{"compound": "Ag8GeS6", "space_group": "Pna21", "system": "on the r2SCAN structure", "expt.": "band gap = 1.4 eV (single crystal)", "method": "G₀W₀@HSE06", "calculated direct gap E_g^dir [eV]": 1.77}
{"compound": "rhombohedral S", "space_group": "R-3", "expt.": "a = 10.818, c = 4.28 Å", "method": "SCAN", "cell length a [angstrom]": 10.825, "unit-cell parameter c [angstrom]": 4.337}
{"compound": "CsCu2I3", "space_group": "Cmcm", "expt.": "a = 10.505, b = 13.147, c = 6.072 Å (diffraction, on the paper's own axes)", "method": "GGA-PBE", "remark": "it relaxed far from the starting structure", "cell length a [angstrom]": 11.584, "unit cell dimension b [angstrom]": 14.664, "unit-cell parameter c [angstrom]": 5.470}
{"compound": "Ge", "expt.": "zone-centre TO phonon = 298 cm⁻¹ (diamond, 300 K, Raman), zone-centre LO phonon = 299 cm⁻¹ (diamond, 298 K, bulk reference value, Raman)", "method": "GGA-PBE", "TO phonon frequency at Γ [cm⁻¹]": 272, "zone-center LO phonon frequency [cm⁻¹]": 272}
{"compound": "CoO6Sb2", "space_group": "P42/mnm", "method": "BLYP", "longitudinal sound speed c_l [km s⁻¹]": 6.50, "transverse elastic wave velocity [km s⁻¹]": 3.62, "Debye temperature (Θ_D) [K]": 514}
{"compound": "alpha-CCuNS", "expt.": "CCuNS (rhombohedral beta-CCuNS, R3m): smallest direct gap = 3.84 eV (film, UV-vis absorption)", "method": "revPBE", "calculated direct gap E_g^dir [eV]": 2.33}
{"compound": "F4Sn", "space_group": "I4/mmm", "expt.": "formation enthalpy = -1171 kJ/mol", "method": "MS2", "formation energy from the elements [eV/atom]": -2.33}
{"compound": "O18Pb2Se5V3", "space_group": "Pnma", "method": "r2SCAN+U", "V spin magnetic moment m_s [μB]": 0.72}
{"compound": "B3Ca5FO9", "space_group": "Cm", "method": "GGA-PBEsol", "formation energy from the elements [eV/atom]": -3.06}
{"compound": "Cs2Ge3Te8Zn", "space_group": "P212121", "system": "on the r2SCAN+rVV10 structure", "expt.": "band gap = 1.07 eV (orthorhombic)", "method": "r2SCAN0", "calculated direct gap E_g^dir [eV]": 1.92}
{"compound": "BaO9Ti4", "space_group": "Pmmn", "method": "revPBE", "formation energy from the elements [eV/atom]": -2.93}
{"compound": "LiGaO2", "space_group": "Pna21", "expt.": "volume = 10.75 Å³/atom (diffraction)", "method": "AM05", "V/N [Å³ per atom]": 10.9}
{"compound": "CaWO4", "space_group": "I41/a", "expt.": "longitudinal speed of sound = 4.553 km/s (tetragonal, 295 K, Hill average of single-crystal elastic constants), transverse speed of sound = 2.465 km/s (tetragonal, 295 K, Hill average of measured adiabatic single-crystal elastic constants), Debye temperature = 349.1 K (tetragonal, 293 K, from elastic constants, Hill average of measured adiabatic single-crystal elastic constants)", "method": "rev-vdW-DF2", "longitudinal sound speed c_l [km s⁻¹]": 4.59, "transverse elastic wave velocity [km s⁻¹]": 2.42, "Debye temperature (Θ_D) [K]": 339}
{"compound": "scheelite-type INaO4", "space_group": "I41/a", "expt.": "static permittivity = 6.3 (scheelite structure, polycrystal, 298 K)", "method": "GGA-PBE", "static ε_r": 9.5}
{"compound": "B2 CuSc", "method": "RPBE", "formation energy from the elements [eV/atom]": -0.28}
{"compound": "tetragonal WSi2", "space_group": "I4/mmm", "expt.": "C33 = 552.3 GPa, C44 = 211.6 GPa, C66 = 217.5 GPa", "method": "r2SCAN+D4", "elastic tensor component C33 [GPa]": 599, "elastic tensor component C44 [GPa]": 225, "elastic tensor component C66 [GPa]": 223}
{"compound": "CoO3Ti", "space_group": "R-3", "expt.": "highest zone-centre phonon = 693 cm⁻¹ (ilmenite, single crystal, 300 K, polarized Raman scattering)", "method": "RPBE", "remark": "without LO-TO splitting", "highest-frequency Γ mode without LO–TO splitting [cm⁻¹]": 626}
{"compound": "I4Si", "space_group": "Pa-3", "expt.": "formation enthalpy = -189.5 kJ/mol, or -0.3928 eV/atom (298 K)", "method": "PBE+D3", "formation energy from the elements [eV/atom]": -0.32}
{"compound": "KO6Te2Y", "space_group": "Pnma", "expt.": "volume = 17.39 Å³/atom (298 K, diffraction)", "method": "HSEsol", "V/N [Å³ per atom]": 17.1}
{"compound": "wurtzite ZnO", "space_group": "P63mc", "expt.": "highest zone-centre phonon = 551.7 cm⁻¹ (single crystal, 10 K, inelastic neutron scattering)", "method": "RPBE", "remark": "without LO-TO splitting", "highest-frequency Γ mode without LO–TO splitting [cm⁻¹]": 492}
{"compound": "orthorhombic Br3CsPb", "method": "AM05", "elastic tensor component C33 [GPa]": 21.2, "elastic tensor component C44 [GPa]": 5.2, "elastic tensor component C66 [GPa]": 6.1}
{"compound": "rock-salt RbCl", "space_group": "Fm-3m", "expt.": "electronic permittivity = 2.18 (square of refractive index)", "method": "RPBE", "optical dielectric constant": 2.14}
{"compound": "LiMgO4V", "space_group": "Cmcm", "expt.": "a = 5.628, b = 8.612, c = 6.238 Å (293 K, diffraction, on the paper's own axes)", "method": "BLYP", "cell length a [angstrom]": 5.740, "unit cell dimension b [angstrom]": 8.721, "unit-cell parameter c [angstrom]": 6.317}
{"compound": "FHg", "space_group": "I4/mmm", "expt.": "a = 3.67, c = 10.9 Å (D3_1 type)", "method": "RPBE", "cell length a [angstrom]": 4.328, "unit-cell parameter c [angstrom]": 10.875}
{"compound": "CsBi3Se5", "space_group": "Pnma", "expt.": "a = 22.74, b = 4.171, c = 12.472 Å (293 K, diffraction, on the paper's own axes)", "method": "r2SCAN+rVV10", "cell length a [angstrom]": 22.584, "unit cell dimension b [angstrom]": 4.148, "unit-cell parameter c [angstrom]": 12.421}
{"compound": "InKSe2", "space_group": "C2/c", "method": "PBE0", "formation energy from the elements [eV/atom]": -1.06}
{"compound": "FeB-type SiTh", "expt.": "volume = 24.08 Å³/atom (diffraction)", "method": "PET-OMat (a learned potential that was trained on PBE), at its own relaxed structure and not DFT's", "V/N [Å³ per atom]": 24.3}
{"compound": "Na2O", "space_group": "Fm-3m", "expt.": "a = 5.56 Å (fcc, 298 K)", "method": "HSE", "cell length a [angstrom]": 5.508}
{"compound": "RbBa2P5O15", "space_group": "Pc", "method": "PBE0", "formation energy from the elements [eV/atom]": -2.59}
{"compound": "Cs2CdGe3Se8", "space_group": "P212121", "method": "rVV10", "formation energy from the elements [eV/atom]": -0.61}
{"compound": "ilmenite FeTiO3", "space_group": "R-3", "method": "r2SCANh", "remark": "in its own antiferromagnetic order", "magnetic moment [μB per atom]": 0.00}
{"compound": "pyrochlore O7Ti2Y2", "method": "BLYP", "top Γ-point phonon frequency ν_max with the long-range dipole-dipole (LO-TO) correction [cm⁻¹]": 734}